Computed values

PET-OMat-S (machine-learned potential) gives Li3TaSe4 (P-43m) an incompressibility of 9 GPa.
DFT (PBEsol) gives chromium diboride (R-3m) (with the lattice vectors of MoB2) a density of states within about 0.2 eV of the Fermi energy of 0.531 states/eV per atom.
DFT (PBEsol) gives MgB2GeO6 (R-3) (under biaxial strain of +4.5% in the (11-20) plane) a lowest zone-center optical phonon frequency (negative if imaginary) of 192.6 cm-1, a direction-averaged optical dielectric constant of 3.418 and a zero-frequency electronic refractive index (directional average) of 1.849.
DFT (PBEsol) gives silver tetracyanoborate (P-43m) (under uniaxial strain of -1% in the [001] direction) a total energy per atom referenced to zero strain of 0.043 meV per atom and a uniaxial stress (tension positive) of -0.077 GPa.
DFT (PBEsol) gives CuInSn (P4/nmm) a lowest zone-center optical phonon frequency (negative if imaginary) of 64.75 cm-1, a phonon-limited basal-plane resistivity at 300 K of 9.179 micro-ohm cm, a 300 K lattice-scattering resistivity along c of 10.35 micro-ohm cm, an electron-phonon interaction constant lambda of 0.444 and an electronic MFP λe (T = 300 K) of 11.65 nm.
WC gives InGa2P2As (I-4m2) a theoretical energy band gap of 0.6 eV.
G0W0+BSE gives KClF2 (P6_3/mmc) an electron–hole binding energy of the lowest direct excitonic state of 4.712 eV, an energy of the lowest optically active exciton of 5.593 eV and a refractive index at 589 nm including excitonic effects of 1.436.
HSE06 hybrid DFT gives CsPbInCl6 (P312) (under uniaxial strain of -0.8% in the [11-20] direction) a theoretical energy band gap of 4.6 eV.
HSE06 hybrid DFT predicts that Co2ZnSn (Fm-3m) (remark: doubtful) has a formation energy per atom of 0.0 eV per atom.
DFT (PBEsol) gives LiCd2GaTe4 (I-42m) a formation energy per atom of -0.5 eV per atom.
PBEsol+D3 predicts that RbInO2 (R-3m) has a V/N of 15 Å³/atom.
PET-OMat-S (machine-learned potential) predicts that SnPt3Ge2 (P6/mmm) (with the lattice vectors of SnCo3Ge2) has a lowest zone-center optical phonon frequency (negative if imaginary) of -95.13 cm-1.
DFT-LDA predicts that HfWTiN3 (P-3m1) (remark: doubtful: it includes the strain energy of another functional's geometry) has a formation energy per atom of -1.5 eV per atom.
PET-MAD-S 1.6 (machine-learned potential) gives Rb2AgIrCl6 (I4/m) a lowest zone-center optical phonon frequency (negative if imaginary) of 41.35 cm-1.
HSE06 hybrid DFT predicts that LuTaO4 (P2/c) has a V/N of 12 Å³/atom. In experiments on it, the volume is 11.92 Å³/atom (diffraction).
HSE12 gives NbAuAl (P63/mmc) an elastic constant C33 of 271.7 GPa, an elastic constant C44 of 79.95 GPa, a Poisson's ratio (Hill) of 0.298, a polycrystalline longitudinal elastic wave velocity vl of 5.188 km/s, a shear sound speed (polycrystalline) of 2.783 km/s and an elastic-constant Debye temperature TD of 362.9 K.
HSE06 hybrid DFT predicts that KBiTe2 (R3m) (3 GPa) has a theoretical min. direct gap of 2.099 eV.
SevenNet-l3i5 (machine-learned potential) gives Y2BiO2 (I4/mmm) (+1.2% biaxial strain in the (100) plane) a total energy per atom referenced to zero strain of 1.666 meV per atom and an average in-plane stress (tensile positive) of 1.075 GPa.
DFT (PBEsol) gives VNi5 (Cmmm) a lowest zone-center optical phonon frequency (negative if imaginary) of 182.9 cm-1.
r2SCAN meta-GGA predicts that Zr3CuAl3Sn2 (P-62m) has a formation energy per atom of -0.5 eV per atom.
HISS+SOC gives TiSnSeTe3 (P3m1) a theoretical energy band gap of 0.0 eV.
DFT (PBEsol) gives Sc2HfO (P63/mmc) an elastic constant C33 of 224.3 GPa, an elastic constant C44 of 54.89 GPa, a Poisson's ratio (Hill) of 0.249, a polycrystalline longitudinal elastic wave velocity vl of 5.350 km/s, a shear sound speed (polycrystalline) of 3.095 km/s and an elastic-constant Debye temperature TD of 401.2 K.
B3PW91 predicts that Mg2SeTe (R-3m) (at 4 GPa) has a theoretical energy band gap of 1.7 eV.
BLYP predicts that 2H-YCuO2 (P6_3/mmc) (under biaxial strain of -1% in the (0001) plane) has a theoretical energy band gap of 2.7 eV. Measurements on unstrained YCuO2 (phase not stated) find an optical gap of 3.5 eV.
r2SCAN meta-GGA gives ordered Ga0.25In0.5Al0.25N (I-4) (remark: without LO-TO splitting) a highest-frequency Γ mode without LO–TO splitting of 681 cm-1.
HSE06+D3 gives perfluoroethylene (P2_1/c) (4 GPa) a lowest zone-center optical phonon frequency (negative if imaginary) of 81.63 cm-1.
HSE06 hybrid DFT predicts that HfTi2N2 (Immm) (7.5 GPa) has a lowest zone-center optical phonon frequency (negative if imaginary) of 162.8 cm-1.
r2SCAN meta-GGA gives AuAg (I4_1/amd) a resistivity ρ at 300 K of 3 micro-ohm cm.
HSE12 predicts that ScRhCd4 (F-43m) (remark: doubtful: the gap is so narrow that the bands may be crossed or inverted) has a theoretical energy band gap of 0.1 eV.
RPA@r²SCAN gives PbB2Se3S (C2) a formation energy per atom of -0.4 eV per atom.
PET-OMat-S+D3(BJ) (machine-learned potential) gives ordered HgS0.25Te0.75 (Cm) a max. Γ phonon freq. (computed cell) of 223.1 cm-1.
DFT (PBEsol) gives ordered AlAs0.25P0.75 (Pmm2) a static dielectric constant ε0 of 11.